Computed values

According to HSE06, GaSb has a calculated minimum vertical band gap of 0.286 eV. Experimentally, it has a band gap of 0.7 eV (ZnS type, 298 K).
According to PBEsol, SnSi2C3 (Cm) (+1.5% equibiaxial strain in (001)) has a calculated minimum vertical band gap of 1.332 eV.
At the TPSS level, 4H-ZnS (+3% equibiaxial strain in (0001)) shows a calculated minimum vertical band gap of 2.116 eV. Measurements on unstrained ZnS (4H, P63mc) find a band gap of 3.85 eV.
At the HSE06 level, SiGe (R-3m) (+1% equibiaxial strain in (0001)) shows a calculated minimum vertical band gap of 0.951 eV.
According to B3LYP, TiHfO4 (P-4m2) (same cell size and shape as HfSnO4) has a calculated minimum vertical band gap of 3.959 eV.
At the PBEsol level, PdCa4O6 (R-3c) (-3.6% equibiaxial strain in (0001)) shows a calculated minimum vertical band gap of 1.780 eV.
At the PBE level, α-quartz SiO2 shows a calculated minimum vertical band gap of 6.077 eV. Experiment gives SiO2 (P42/mnm) an optical gap of 8.75 eV (single crystal, 290 K, optical absorption threshold).
According to r²SCAN+SOC, Cd3HgSTe3 (Pmm2) has a calculated minimum vertical band gap of 0.378 eV.